## RuPdZnGa [F-43m]
r2SCAN+rVV10 results
D(E) averaged from about 0.2 eV below to about 0.2 eV above EF: 0.322 states/eV per atom
mean Fermi velocity ⟨vF⟩: 6.738 10⁵ m/s

## NiAs-type magnesium selenide [#194]
DFT-HSE06 results
theoretical lowest direct bandgap: 3.376 eV
expt.: MgSe (zinc blende, F-43m): band gap 4.05 eV (300 K)

## sodium lanthanum bismuth sulfide Na2LaBiS4 [#10]
SevenNet-l3i5 (machine-learned potential) results
G_Hill: 19.65 GPa
E_Hill: 50.36 GPa
Poisson's ratio from the Hill-averaged bulk and shear moduli: 0.281
polycrystalline P-wave velocity: 3.877 km/s
transverse wave speed cT in a polycrystalline solid: 2.138 km/s
Debye temperature ΘD from the average sound velocity: 241.9 K

## V-Ru-Ir compound V2Ru5Ir [#38]
BEEF-vdW results
average volume per atom: 13.9 A^3/atom

## indium monophosphide
GFN1-xTB (tight binding) results
average volume per atom: 26.7 A^3/atom
expt.: volume 25.03 Å³/atom (diffraction)

## Pt-Sn compound PtSn4 [#68]
DFT-PBEsol results
D(E) averaged from about 0.4 eV below to about 0.4 eV above EF: 0.346 states/eV per atom

## In4As3Sb [R3m], -1.5% biaxial strain in the (0001) plane, other dimensions held
GFN1-xTB (tight binding) results
E_strain: 4.775 meV/atom
average in-plane stress (σxx + σyy)/2 (tensile > 0): -1.790 GPa

## lead germanide Pb7Ge9 [#156]
PET-OMAD-S (machine-learned potential) results
average volume per atom: 30.5 A^3/atom